| Compound | Symmetry | Case | Method | Result | experimental value |
|---|---|---|---|---|---|
| MoGaO4F | #129 | - | DFT-HSE06 | unit cell dimension a 6.767 Å; c-axis lattice parameter 4.020 Å; mass density 4.486 g/cm^3; mean nearest-neighbor separation 1.802 Å; distance from molybdenum to the closest atom in its first coordination shell 1.748 Å; largest Mo–ligand distance in the first coordination shell 1.748 Å | - |
| Ga3InNAs3 | #6 | (010) biaxial strain, ε = +2% | DFT-r2SCAN | unit cell dimension a 5.534 Å; b 3.818 Å; c-axis lattice parameter 8.033 Å; mass density 5.506 g/cm^3; mean nearest-neighbor separation 2.264 Å; distance from arsenic to the closest atom in its first coordination shell 2.425 Å | - |
| RhZnF6 | #148 | (0001) biaxial strain, ε = +2.4% | DFT-r2SCAN | unit cell dimension a 5.098 Å; c-axis lattice parameter 13.43 Å; mass density 4.653 g/cm^3; mean nearest-neighbor separation 1.932 Å; distance from rhodium to the closest atom in its first coordination shell 1.920 Å; largest Rh–ligand distance in the first coordination shell 1.920 Å | - |
| MoNb5 | #65 | -1.2% axial strain in the [010] direction | DFT-r2SCAN | unit cell dimension a 4.687 Å; b 13.75 Å; c-axis lattice parameter 3.270 Å; mass density 8.832 g/cm^3; mean nearest-neighbor separation 2.790 Å; distance from molybdenum to the closest atom in its first coordination shell 2.756 Å | - |
| Sn2Ge2SSe3 | Pm | - | r2SCAN+rVV10 | unit cell dimension a 4.538 Å; b 3.916 Å; c-axis lattice parameter 11.17 Å; mass density 5.452 g/cm^3; mean nearest-neighbor separation 2.608 Å; conventional unit cell angle β 90.31 deg | - |
| gamma-Ge3N4 | Fd-3m | at 10 GPa | DFT-r2SCAN | unit cell dimension a 8.114 Å; mass density 6.811 g/cm^3; mean nearest-neighbor separation 1.895 Å; distance from germanium to the closest atom in its first coordination shell 1.866 Å; largest Ge–ligand distance in the first coordination shell 1.967 Å; volume change -3.643 % | Ge3N4 (γ, spinel, Fd-3m) at ambient pressure: a = 8.213 Å, density = 6.57 g/cm³ |
| In2Al3N5 | R3m | +2% biaxial strain in the (0001) plane | DFT-r2SCAN | unit cell dimension a 3.321 Å; c-axis lattice parameter 40.14 Å; mass density 4.945 g/cm^3; mean nearest-neighbor separation 1.940 Å; distance from indium to the closest atom in its first coordination shell 2.103 Å; largest In–ligand distance in the first coordination shell 2.184 Å | - |
| zinc-blende gallium antimonide | - | (111) biaxial strain, ε = +1.6% | DFT-r2SCAN | unit cell dimension a 6.183 Å; mass density 5.382 g/cm^3; mean nearest-neighbor separation 2.658 Å; distance from antimony to the closest atom in its first coordination shell 2.658 Å; largest Sb–ligand distance in the first coordination shell 2.684 Å; out-of-plane strain normal to (111) -0.696 % | unstrained GaSb (F-43m): density = 5.61 g/cm³ (300 K); unstrained GaSb (zincblende, F-43m): a = 6.12 Å (293 K) |
| MoNbZr | #156 | - | DFT-r2SCAN | unit cell dimension a 4.570 Å; c-axis lattice parameter 3.073 Å; mass density 8.365 g/cm^3; mean nearest-neighbor separation 2.789 Å | - |
| ordered HfS1.25Te0.75 | #6 | -0.8% axial strain in the [100] direction | r2SCAN+D3(BJ) | unit cell dimension a 6.423 Å; b 3.764 Å; c-axis lattice parameter 12.82 Å; mass density 6.743 g/cm^3; mean nearest-neighbor separation 2.614 Å; distance from tellurium to the closest atom in its first coordination shell 2.865 Å | - |
| PdPtLa2P2 | #187 | (0001) biaxial strain, ε = -2% | DFT-r2SCAN | unit cell dimension a 4.163 Å; c-axis lattice parameter 8.295 Å; mass density 8.552 g/cm^3; mean nearest-neighbor separation 2.659 Å; distance from platinum to the closest atom in its first coordination shell 2.404 Å; largest Pt–ligand distance in the first coordination shell 2.404 Å | - |
| InTi2Hf3 | #65 | pressure: 3 GPa | DFT-r2SCAN | unit cell dimension a 4.309 Å; b 13.18 Å; c-axis lattice parameter 4.190 Å; mass density 10.41 g/cm^3; mean nearest-neighbor separation 2.970 Å; distance from titanium to the closest atom in its first coordination shell 2.952 Å | - |
| ordered Cd0.25Hg0.75Se | #160 | pressure: 0.5 GPa | DFT-r2SCAN | unit cell dimension a 4.353 Å; c-axis lattice parameter 42.56 Å; mass density 7.349 g/cm^3; mean nearest-neighbor separation 2.661 Å; average nearest-neighbor distance at the 4-coordinate Se site 2.664 Å | - |
| CdPb4S3Se2 | #160 | - | DFT-HSE06 | unit cell dimension a 4.206 Å; c-axis lattice parameter 51.51 Å; mass density 7.546 g/cm^3; mean nearest-neighbor separation 2.938 Å | - |
| Cu2MgSiS4 | #31 | (010) biaxial strain, ε = -2.4% | DFT-r2SCAN | unit cell dimension a 7.363 Å; b 6.562 Å; c-axis lattice parameter 6.022 Å; mass density 3.513 g/cm^3; mean nearest-neighbor separation 2.200 Å; distance from sulfur to the closest atom in its first coordination shell 2.126 Å | Cu2MgSiS4 (Pmn21): a = 7.563, b = 6.448, c = 6.179 Å (single crystal, single-crystal X-ray diffraction, on the paper's own axes); unstrained Cu2MgSiS4 (orthorhombic, Pmn21): density = 3.392 g/cm³ (from X-ray cell) |
| InRhIrTi | #119 | (001) biaxial strain, ε = -1% | DFT-r2SCAN | unit cell dimension a 4.177 Å; c-axis lattice parameter 7.079 Å; mass density 12.31 g/cm^3; mean nearest-neighbor separation 2.738 Å; distance from titanium to the closest atom in its first coordination shell 2.738 Å; largest Ti–ligand distance in the first coordination shell 2.954 Å | - |
| PdBa2O4 | #65 | - | DFT-HSE06 | unit cell dimension a 7.976 Å; b 9.985 Å; c-axis lattice parameter 3.360 Å; mass density 5.524 g/cm^3; mean nearest-neighbor separation 2.219 Å; mean nearest-neighbour (NN) distance of barium for a coordination number of 6 2.633 Å | - |
| chalcopyrite CuBSe2 | - | - | DFT-r2SCAN | unit cell dimension a 5.289 Å; c-axis lattice parameter 9.670 Å; mass density 5.704 g/cm^3; mean nearest-neighbor separation 2.163 Å; distance from copper to the closest atom in its first coordination shell 2.381 Å; largest Cu–ligand distance in the first coordination shell 2.381 Å | - |
| Ag2In2TeSe3 | C2 | - | DFT-r2SCAN | unit cell dimension a 13.56 Å; b 6.208 Å; c-axis lattice parameter 6.278 Å; mass density 5.699 g/cm^3; mean nearest-neighbor separation 2.648 Å; conventional unit cell angle β 116.8 deg | - |
| ordered Ga0.5Al1.5NP | #156 | - | DFT-r2SCAN | unit cell dimension a 3.503 Å; c-axis lattice parameter 11.54 Å; mass density 3.259 g/cm^3; mean nearest-neighbor separation 2.063 Å; distance from gallium to the closest atom in its first coordination shell 1.937 Å; largest Ga–ligand distance in the first coordination shell 2.092 Å | - |
| SrBi2O4 | C2/m | -1.5% biaxial strain in the (100) plane | r2SCAN+D3(BJ) | unit cell dimension a 19.44 Å; b 4.264 Å; c-axis lattice parameter 5.940 Å; mass density 7.698 g/cm^3; mean nearest-neighbor separation 2.130 Å; distance from bismuth to the closest atom in its first coordination shell 2.011 Å | SrBi2O4 (C2/m): a = 19.301, b = 4.356, c = 6.105 Å (X-ray powder diffraction, on the paper's own axes); unstrained SrBi2O4 (C2/m): density = 7.392 g/cm³ (from XRD lattice parameters) |
| ZnPd2Cu | Fm-3m | - | DFT-r2SCAN | unit cell dimension a 6.001 Å; mass density 10.51 g/cm^3; mean nearest-neighbor separation 2.598 Å | - |
| Al6NiRu5 | #123 | - | DFT-r2SCAN | unit cell dimension a 2.981 Å; c-axis lattice parameter 17.62 Å; mass density 7.700 g/cm^3; mean nearest-neighbor separation 2.561 Å | - |
| ordered SrRu2GeAs0.5P0.5 | #38 | (100) biaxial strain, ε = +1% | DFT-r2SCAN | unit cell dimension a 5.937 Å; b 6.017 Å; c-axis lattice parameter 10.73 Å; mass density 7.195 g/cm^3; mean nearest-neighbor separation 2.544 Å; distance from germanium to the closest atom in its first coordination shell 2.429 Å | - |
| CoZrMg | #63 | pressure: 6 GPa | DFT-r2SCAN | unit cell dimension a 3.101 Å; b 16.74 Å; c-axis lattice parameter 3.966 Å; mass density 5.628 g/cm^3; mean nearest-neighbor separation 2.550 Å; distance from magnesium to the closest atom in its first coordination shell 2.542 Å | - |
| Na2K2OSe | #99 | - | DFT-r2SCAN | unit cell dimension a 4.361 Å; c-axis lattice parameter 7.063 Å; mass density 2.710 g/cm^3; mean nearest-neighbor separation 2.703 Å; distance from sodium to the closest atom in its first coordination shell 2.493 Å; largest Na–ligand distance in the first coordination shell 2.493 Å | - |
| ordered CuIn0.5Ga0.5S2 | #82 | - | DFT-r2SCAN | unit cell dimension a 5.416 Å; c-axis lattice parameter 10.84 Å; mass density 4.595 g/cm^3; mean nearest-neighbor separation 2.323 Å | - |
| Mg2Pd2Al | Immm | +1% uniaxial strain along [001] | DFT-r2SCAN | unit cell dimension a 4.006 Å; b 5.535 Å; c-axis lattice parameter 7.859 Å; mass density 5.497 g/cm^3; mean nearest-neighbor separation 2.590 Å; distance from aluminum to the closest atom in its first coordination shell 2.457 Å | - |
| cadmium iodide (CdI2) | #166 | - | r2SCAN+rVV10 | unit cell dimension a 4.248 Å; c-axis lattice parameter 20.74 Å; mass density 5.630 g/cm^3; mean nearest-neighbor separation 2.995 Å; mean nearest-neighbour (NN) distance of cadmium for a coordination number of 6 2.995 Å | CdI2 (α (C6), P-3m1): density = 5.67 g/cm³ |
| ordered GaP0.6As0.2Sb0.2 | #160 | - | DFT-r2SCAN | unit cell dimension a 3.980 Å; c-axis lattice parameter 48.88 Å; mass density 4.742 g/cm^3; mean nearest-neighbor separation 2.400 Å | - |
| Si | C2/m | - | DFT-r2SCAN | unit cell dimension a 13.83 Å; b 3.846 Å; c-axis lattice parameter 6.332 Å; mass density 2.231 g/cm^3; mean nearest-neighbor separation 2.338 Å; conventional unit cell angle β 96.79 deg | Si (diamond type, Fd-3m): density = 2.33 g/cm³ |
| PtZr3Se8 | #164 | - | r2SCAN+D3(BJ) | unit cell dimension a 3.762 Å; c-axis lattice parameter 23.92 Å; mass density 6.236 g/cm^3; mean nearest-neighbor separation 2.643 Å; distance from platinum to the closest atom in its first coordination shell 2.520 Å; largest Pt–ligand distance in the first coordination shell 2.520 Å | - |